Computed values

Formula  Space group  System  Method  Remark  Result  expt.
Au2ZnSnTe4  I-42m  +2.25% shear strain between [110] and [001]  PBEsol+D3  doubtful: it includes the strain energy of another functional's geometry  energy relative to the unstrained cell 0.851 meV/atom  -
Al2AsSb  R3m  +1% uniaxial strain along [11-20]  PET-MAD-S 1.6 (machine-learned potential)  -  energy relative to the unstrained cell 0.609 meV/atom; uniaxial stress, positive in tension 0.776 GPa  -
Sn2ZnO3  Cmm2  -  rSCAN  doubtful: it includes the strain energy of another functional's geometry  formation energy -1.36 eV/atom  -
Hg2ZnTe3  C2  +0.5% uniaxial strain along [100]  r²SCAN+SOC  -  mean electron effective mass 0.24 m_e  -
orthorhombic CrTiZrN3  Imm2  +0.5% biaxial strain in the (001) plane  PBE  -  net magnetic moment 0.36 μB/atom  -
orthorhombic AlGaB2N4  Amm2  -1% uniaxial strain along [001]  MACE-MPA-0 (machine-learned potential)  -  energy relative to the unstrained cell 0.657 meV/atom; uniaxial stress, positive in tension -2.529 GPa  -
trigonal Ti3W3Al2C4  P-3m1  -  LAK  -  density of states within about 0.4 eV of the Fermi level 0.319 states/eV per atom  -
Li4Ni3AlO8  R-3m  -  PBE+U  -  largest spin moment on one atom 1.420 μB  -
Eu3B2Se6  C2/c  -  PBE+U  -  largest spin moment on one atom 6.740 μB  -
trigonal Ga2TeSe  P3m1  -  HSE06@PBE  -  calculated smallest direct gap 1.032 eV  GaTe0.5Se0.5 (alloy, monoclinic, C2/m): band gap 1.8 eV (nanostructure, photoluminescence)
HfSnTe4  I-4  -1.2% biaxial strain in the (001) plane  PBEsol  doubtful: the gap is so narrow that the bands may be inverted  mean electron effective mass 0.60 m_e  -
W3NbS7Se  P3m1  -1% biaxial strain in the (0001) plane  r²SCAN+D3(BJ)  -  volume 18.3 Å³/atom  -